Computed values

Al2SbAs (Cmmm), 1 + 1 superlattice | r2SCAN | formation energy -0.35 eV per atom
Cu2Al3 (P-3m1) | WC | density of states within about 0.4 eV of the Fermi level 0.264 states/eV per atom
Cr4AlGa (P4/nmm), (2,2) superlattice | AM05 | formation energy -0.10 eV per atom
Ce2AgAuGe2 (P3m1), 1 + 1 superlattice | PBEsol+SOC | density of states within about 0.4 eV of the Fermi level 2.567 states/eV per atom | largest spin moment on one atom 0.782 μB | largest orbital moment on one atom, in size 0.604 μB
ZrTiTe4 (P2/m) | r2SCAN+D3(BJ) | lattice constant a 6.606 Å | lattice constant b 3.882 Å | lattice constant c 6.747 Å | density 6.233 g/cm³ | mean distance to the nearest neighbour 2.806 Å | β of the conventional cell 90.06 ° [expt.: c = 6.55 Å (X-ray diffraction, on the paper's own axes)]
molybdenum monoarsenide (P-6m2) | PBEsol | formation energy -0.29 eV per atom
CdHfPd2 (Fm-3m) | r2SCAN | volume 17.3 Å³ per atom
CaLaCu2Ge4 (Amm2) | HSE06 | volume 19.8 Å³ per atom
TaMoVCrC2 (Pm), 2 + 2 superlattice | r2SCAN | density of states within about 0.4 eV of the Fermi level 0.617 states/eV per atom
Hf2Ru2SiGe (P-6m2), (1,1) superlattice | PBEsol | bulk modulus 195 GPa
Sr3Pb3Sn2O2 (R-3m), 1 + 1 superlattice | r2SCAN | density of states within about 0.4 eV of the Fermi level 0.264 states/eV per atom
TiCo (Pm-3m) | LDA (remark: doubtful) | net magnetic moment 0.00 μB per atom